Simulation summary

With r2SCAN+SOC, we obtain for the (1 0 0) face of Ag<sub>2</sub>ZnIn [I4/mmm, tetragonal] (film thickness 8.3 Å) (remark: doubtful: it includes the strain energy of another functional's geometry) a γ<sub>surf</sub> of 0.84 J/m^2.
Calculations on a neutral Mo-on-Ta antisite (Mo<sub>Ta</sub>) (site 3 of 4) in Ta<sub>5</sub>MoN<sub>6</sub> [P-6, hexagonal] (36 atoms/cell) with r2SCAN meta-GGA yield a DOS within ~0.4 eV of E<sub>F</sub> of 0.318 states/eV per atom.
With HSE06 hybrid DFT, we obtain for Ga substituting for B in In3BN4 [P63mc] (16.7% Ga) an a-axis lattice constant of 6.609 Å, a c-axis length of 5.371 Å, an average distance from the impurity site to the 4 nearest atoms of 1.936 Å and a per-atom volume change ΔV/V<sub>0</sub> of 2.459 %.
With optB88-vdW, we obtain for a neutral Ag interstitial in RuAgF6 [R-3] (32-atom cell) a calculated maximum gap around the Fermi energy of 0.506 eV and a calculated E<sub>LUMO</sub> − E<sub>HOMO</sub> of 0.000 eV.
Calculations on ordered CdS<sub>0.6</sub>Te<sub>0.4</sub> [Imm2, orthorhombic] with HSE06 hybrid DFT yield a calculated E<sub>gap</sub> of 1.09 eV. Experiment gives CdS0.6Te0.4 (alloy) an optical gap of 1.54 eV (film, direct allowed transition, Tauc plot).
Calculations on the (0 0 1) face of monoclinic CsSnCl<sub>3</sub> [P2<sub>1</sub>/c, monoclinic] (film thickness 7.7 Å) with HSE06 hybrid DFT yield a calculated E<sub>g</sub>^dir of 3.698 eV. Experimentally, CsSnCl3 (P21/c) has an optical gap of 3.33 eV (at room temperature, by UV-visible absorption spectroscopy, on a powder).
Calculations on a sheet of As4S3Te3 [Cm] (1 layer) with DFT-LDA yield a m<sub>e</sub>* of 0.13 m₀.
With rev-vdW-DF2, we obtain for a 2D slab of NbMoSe<sub>2</sub>Te<sub>2</sub> [Cm, monoclinic] (2-layer slab) a cleaving energy of 0.48 J/m^2.
Calculations on SrTeH<sub>6</sub> [C2/m, monoclinic] with SevenNet-0 (machine-learned potential) yield a Voigt–Reuss–Hill shear modulus of 11.21 GPa, a VRH Young's modulus of 29.64 GPa, a maximum zone-centre vibrational frequency of the computational cell of 1704 cm^-1, a Poisson's ratio ν<sub>H</sub> in the Hill approximation of 0.322, a longitudinal wave velocity of the polycrystalline aggregate of 4.532 km/s and a transverse sound velocity v<sub>t</sub> of the polycrystalline aggregate of 2.322 km/s.
Calculations on the (1 1 0) face of SrAuAg [Pnma, orthorhombic] (film thickness 6.0 Å) with optB88-vdW yield a DOS within ~0.2 eV of E<sub>F</sub> of 0.287 states/eV per atom.
With EAM (force field), we obtain for Co<sub>3</sub>Ni<sub>5</sub> [P2/m, monoclinic] a V/N of 11.0 A^3/atom.
With HISS, we obtain for a substitutional Hg impurity at the Zn site (Hg<sub>Zn</sub>) in CaAu<sub>2</sub>AgZn<sub>2</sub> [P-3m1, trigonal] (1 out of 12) a DOS within ~0.4 eV of E<sub>F</sub> of 0.309 states/eV per atom.
With HISS, we obtain for the (1 1 0) face of Hf<sub>2</sub>Ru [P4/mmm, tetragonal] (film thickness 9.1 Å) a calculated E<sub>gap</sub> of 0.00 eV.
With HSE06 hybrid DFT, we obtain for a substitutional Ca impurity at the Bi site (Ca<sub>Bi</sub>) in rhombohedral BiAlO<sub>3</sub> [R3c, rhombohedral] (1 out of 8) a calculated maximum gap around the Fermi energy of 4.224 eV and a calculated E<sub>LUMO</sub> − E<sub>HOMO</sub> of 0.000 eV.
Calculations on cubic BaF₆Sn (001) [#225] (thickness t = 13.6 Å) with DFT-LDA yield an EA of 3.87 eV.
With SevenNet-l3i5 (machine-learned potential), we obtain for Cu<sub>2</sub>HgSiSSe<sub>3</sub> [Cm, monoclinic] a bulk elastic modulus of 59 GPa.
With r2SCAN+D3(BJ), we obtain for a sheet of Hf2TaS4Se2 [C2/m] (2 layers) a mean nearest-neighbour distance of 2.526 Å, a vertical height h between the lowest and highest atoms of 9.337 Å and a mean interlayer distance of 6.072 Å.
With DFT-LDA, we obtain for a neutral O vacancy (site 6 of 6) in MgCdZn4O6 [Pm] (24-atom cell, from the pure elements) (remark: doubtful: it includes the strain energy of another functional's geometry) a ΔE<sub>f</sub> of 3.63 eV.
With HISS, we obtain for the (1 1 0) face of Sc<sub>4</sub>ZrZn [P4/mmm, tetragonal] (film thickness 4.5 Å) a calculated E<sub>gap</sub> of 0.00 eV.
Calculations on Mo6PtAl [P-4m2] with rVV10 yield a DOS within ~0.4 eV of E<sub>F</sub> of 0.766 states/eV per atom.
Calculations on KBiO<sub>2</sub> [C2/c, monoclinic] with DFT-LDA (remark: doubtful: it relaxed to a cell whose proportions differ from the given one's by over 8%) yield a V/N of 17.2 A^3/atom. Experimentally, it has a volume of 18.92 Å³/atom (diffraction).
Calculations on Te2SeO7 [Pmn21] with PBEsol+D3 yield a m<sub>e</sub>* of 1.31 m₀.
Calculations on YNiF<sub>5</sub> [C2/c, monoclinic] with LDA+U (remark: not the ground state; doubtful) yield a m<sub>h</sub>* (harmonic average over directions) of 6.668 m₀.
With r2SCAN meta-GGA, we obtain for a substitutional Mo impurity at the vanadium site (Mo<sub>V</sub>) (next to 8 V) in V<sub>7</sub>Co [Im-3m, cubic] (1 out of 28) a substitution energy E<sub>sub</sub> of -0.26 eV.
Calculations on a neutral Zn-on-La antisite (Zn<sub>La</sub>) (site 1 of 2) in La<sub>3</sub>ZnO<sub>6</sub> [Cmc2<sub>1</sub>, orthorhombic] (supercell size: 40 atoms, reference: pure elements) with HSE06 hybrid DFT (remark: doubtful: it includes the strain energy of another functional's geometry) yield a ΔE<sub>f</sub> of 9.72 eV.
Calculations on the (1 1 0) face of Nb<sub>5</sub>Mn [P4/mmm, tetragonal] (film thickness 9.0 Å) with HSE06 hybrid DFT yield a DOS within ~0.2 eV of E<sub>F</sub> of 0.818 states/eV per atom.
With DFT-LDA, we obtain for Sn<sub>3</sub>AsTe<sub>2</sub> [I4/mmm, tetragonal] a C<sub>44</sub> of 12.37 GPa and a Poisson's ratio ν<sub>H</sub> in the Hill approximation of 0.319.
Calculations on the (1 0 0) face of K<sub>2</sub>HgSeTe [P2<sub>1</sub>/m, monoclinic] (film thickness 15.9 Å) with r2SCAN meta-GGA yield a γ<sub>surf</sub> of 0.12 J/m^2.
Calculations on a substitutional Li impurity at the Pb site (Li<sub>Pb</sub>) (site 2 of 3) in Pb<sub>3</sub>TiO<sub>5</sub> [P2<sub>1</sub>, monoclinic] (1 out of 12) with r2SCAN meta-GGA yield an a-axis lattice constant of 5.458 Å, a lattice parameter b of 10.45 Å, a c-axis length of 5.677 Å, an average distance from the impurity site to the 4 nearest atoms of 2.151 Å and a per-atom volume change ΔV/V<sub>0</sub> of -0.615 %.
With DFT (PBEsol), we obtain for a (100) film of NiAl2 (about 8 Å thick ({100} on the underlying tetragonal axes), with Si for the outermost Al) (remark: doubtful) a DOS within ~0.2 eV of E<sub>F</sub> of 0.347 states/eV per atom.
With DFT-LDA, we obtain for a neutral P interstitial (P<sub>i</sub>) in CuGe<sub>2</sub>P<sub>3</sub> [Imm2, orthorhombic] (supercell size: 30 atoms, reference: pure elements) (remark: doubtful: it includes the strain energy of another functional's geometry) a ΔE<sub>f</sub> of 2.44 eV.
Calculations on a neutral Cu vacancy defect (Vac<sub>Cu</sub>) in FrCuCl<sub>3</sub> [C2/c, monoclinic] (supercell size: 30 atoms, reference: pure elements) with r2SCAN+D3(BJ) yield a ΔE<sub>f</sub> of 2.43 eV.